Calculated properties

[DFT-LDA] rubidium dichromate [C2/c], +1.5% uniaxial strain along [010]: unit-cell parameter a = 12.90 Å, lattice parameter b = 7.427 Å, unit-cell edge length c = 7.458 Å, density = 3.598 g/cm3, average distance from each atom to its closest neighbor = 1.836 Å, shortest Rb–neighbor distance in the first coordination shell = 2.778 Å; vs lab value: Rb2Cr2O7 (C2/c): a = 13.33, b = 7.55, c = 7.73 Å (X-ray diffraction, on the paper's own axes); unstrained Rb2Cr2O7 (phase not stated): density = 3.1 g/cm³
[EAM (force field)] Al₃Cu₂Pt [Fmm2], at 3 GPa: mean atomic volume = 14 Å^3/atom
[GGA-PBEsol] Al₂As₃GaInSb [P2₁]: unit-cell parameter a = 5.890 Å, lattice parameter b = 5.880 Å, unit-cell edge length c = 11.76 Å, density = 4.769 g/cm3, average distance from each atom to its closest neighbor = 2.504 Å, angle between the a and c axes of the conventional cell = 90.23 °
[GGA-PBE] 4H-copper, +0.5% uniaxial strain along [11-20]: calculated VBM–CBM gap = 0.0 eV; vs lab value: unstrained Cu (Fm-3m): band gap = 0 eV (a metal, no gap)
[GGA-PBEsol] Co₂RuSi₈Ti [Pmmm]: mean atomic volume = 14 Å^3/atom
[DFT-LDA] ordered Sn₀.₅Si₀.₅O₂ [Cmmm], -0.5% biaxial strain in the (001) plane: E(ε) − E(0) = 0.683 meV atom⁻¹, ⟨σ∥⟩ (tension positive) = -2.285 GPa
[HSE03] O₇Pb₃Ti₂ [I4/mmm]: calculated VBM–CBM gap = 2.4 eV
[DFT-LDA] Al₂B₄N₅P [P3m1], at 3 GPa: calculated VBM–CBM gap = 0.0 eV
[GGA-PBE] CdHo₂Ni₇P₃ [I4̄m2]: unit-cell parameter a = 3.879 Å, unit-cell edge length c = 24.62 Å
[GGA-PBEsol] Ba₂O₆PbTi [Fm3̄m]: mh* (harmonic average over directions) = 1.120 m_e, G_VRH = 86.38 GPa, isotropic Young's modulus in the Voigt–Reuss–Hill (VRH) scheme = 216.6 GPa, C11 = 265.2 GPa, C12 = 87.42 GPa, C44 = 84.73 GPa
[r²SCAN] AlB2-type tungsten diboride [P6/mmm]: C13 = 272.3 GPa, C33 = 390.2 GPa, C44 = 144.4 GPa, Voigt-Reuss-Hill Poisson ratio ν_VRH = 0.297, longitudinal wave speed cL in a polycrystal = 6.493 km/s, polycrystalline shear wave velocity = 3.492 km/s
[LAK] ordered Hf₀.₅Ti₀.₅N [P4/mmm]: calculated VBM–CBM gap = 0.0 eV
[DFT-LDA] FeMoSi₂ [P2₁]: magnetic moment per atom = 0.1 μ_B/atom
[GGA-PBEsol] Mg3SSeTe [P3m1]: density = 3.186 g/cm3, average distance from each atom to its closest neighbor = 2.545 Å, unit-cell parameter a = 4.236 Å, unit-cell edge length c = 10.45 Å, average distance from the Mg site to its 4 nearest neighbors = 2.605 Å
[PET-OMat-S (machine-learned potential)] Ni₅Pd₂PtSi₈ [Pm]: formation energy from the elements = -0.5 eV atom⁻¹
[r²SCAN+rVV10] PbTe₂Zn [P3m1]: mh* (harmonic average over directions) = 0.376 m_e
[GGA-PBE] Ta3Sn [Pm-3n]: mean atomic volume = 19 Å^3/atom; vs lab value: volume = 18.36 Å³/atom (diffraction)
[GGA-PBEsol] TaCo3 [P3m1], at 5 GPa (remark: doubtful): spin polarisation of the electronic states near the Fermi level = -14.41 %, maximum site-projected spin moment = 0.887 Bohr magnetons
[DFT-LDA] HfSnTe₄, two-dimensional (2D) nanosheet (remark: doubtful): near-Fermi-level density of states (DOS, window half-width ≈ 0.2 eV) = 0.346 states/eV per atom
[PBE+D3(BJ)] SnTe₈Ti₂Zr [C2/m], -2.25% uniaxial strain along [010]: maximum first-shell bond length around tin = 2.960 Å, ⟨ε⊥⟩ = 0.764 %
[GGA-PBE] ordered Sn₀.₁₂₅Si₀.₃₇₅Ge₀.₅ [P4̄3m], -0.75% biaxial strain in the (111) plane: calculated VBM–CBM gap = 0.2 eV
[GGA-PBE] Co₂Cu [P4/mmm], on the lattice of Ga2Cu: near-Fermi-level density of states (DOS, window half-width ≈ 0.2 eV) = 1.988 states/eV per atom, average Fermi velocity = 1.656 10⁵ m/s, spin polarisation of the electronic states near the Fermi level = -82.61 %, maximum site-projected spin moment = 1.975 Bohr magnetons
[GFN1-xTB (tight binding)] ordered W₀.₅Mo₀.₅S₂ [P6̄m2], -1.2% uniaxial strain along [11-20]: calculated lowest direct band-gap energy E_dir = 1.181 eV; vs lab value: unstrained W0.5Mo0.5S2 (alloy, P63/mmc): smallest direct gap = 1.92 eV (80 K, reflectance)
[GGA-PBEsol] OSTi₂ [Imm2], +2% uniaxial strain along [100], other dimensions held: average distance from each atom to its closest neighbor = 2.257 Å, shortest O–neighbor distance in the first coordination shell = 2.222 Å, maximum first-shell bond length around oxygen = 2.222 Å
[HSE06@PBE] Ba2HfZrO6 [P4/mmm], on the lattice of Pb2HfZrO6: calculated VBM–CBM gap = 5.1 eV
[mBJ] Ti4Pt3NiGe4 [R3m], -1.5% biaxial strain in the (0001) plane: calculated VBM–CBM gap = 0.8 eV
[LAK] ordered Hg₀.₂Cd₀.₈Te [I4̄]: mh* (harmonic average over directions) = 0.180 m_e
[GGA-PBE] Sc2SeTe2, sheet: mean 2D Young's modulus = 74.05 N/m
[PW91] BaHf₂O₆Sr [Fm3̄m] (remark: doubtful: it includes the strain energy of another functional's geometry): formation energy from the elements = -3.4 eV atom⁻¹
[HSE] CdLi₆O₄ [P4₂/nmc], on the lattice of Li6ZnO4: calculated VBM–CBM gap = 4.8 eV
[mBJ] Li₂NbO₆P [R3]: me* = 2.60 m_e
[LAK] rock-salt chromium nitride (remark: not the ground state): near-Fermi-level density of states (DOS, window half-width ≈ 0.2 eV) = 0.393 states/eV per atom, spin polarisation of the electronic states near the Fermi level = 74.61 %, maximum site-projected spin moment = 2.788 Bohr magnetons; vs lab value: ordered moment = 2.4 μB (for Cr, in the orthorhombic phase below the Néel point, by neutron diffraction)